- alpha-germanium(II) telluride: r2SCAN+rVV10, Reuss's bound at 300 K bulk modulus B 31 GPa [measured: bulk modulus 38.7 GPa (rhombohedral, ceramic, 300 K, derived from ultrasonic sound velocities)]
- bcc elemental rubidium: PBEsol, Reuss's bound at 300 K, on the crystal relaxed again in that bulk modulus B 2 GPa [measured: bulk modulus 2.66 GPa (298 K)]
- Cu2Mg in Fd-3m, cubic: DFT-r2SCAN bulk modulus B 102 GPa [measured: bulk modulus 88.8 GPa (single crystal, 200 K, adiabatic, from single-crystal elastic constants)]